| Crystal | Space group | Case | lab value | Method | Lowest direct QP gap from one-shot GW starting from HSE06 [eV] | Excess of the smallest direct quasiparticle bandgap over the fundamental one in one-shot GW from HSE06 [eV] |
|---|---|---|---|---|---|---|
| ZnHgNa2Br4 | I-42m | - | - | G0W0 from HSE06 | 5.97 | 0.58 |
| CsN3O6 | P1 | - | - | G0W0 from HSE06 | 5.70 | 0.00 |
| B3NO6 | P1 | start: HSE06 | - | G0W0 from HSE06 | 5.82 | 0.00 |
| InGa3O6 | Cm | - | In0.5Ga1.5O3 (alloy, monoclinic beta-Ga2O3 type (dominant), C2/m): band gap 4.55 eV (film) | G0W0 from HSE06 | 4.68 | 0.32 |
| MoCs8As14O4 | C2 | start: HSE06 | - | G0W0 from HSE06 | 2.87 | 0.01 |
| Fr8Te3 | Pm-3m | start: HSE06 | - | G0W0 from HSE06 | 0.62 | 0.27 |
| CdNa3OF3 | P4/mmm | - | - | G0W0 from HSE06 | 5.41 | 2.05 |
| CdCaO2 | P4/mmm | - | Cd0.5Ca0.5O (alloy, Fm-3m): optical gap 2.83 eV | G0W0 from HSE06 | 3.53 | 1.09 |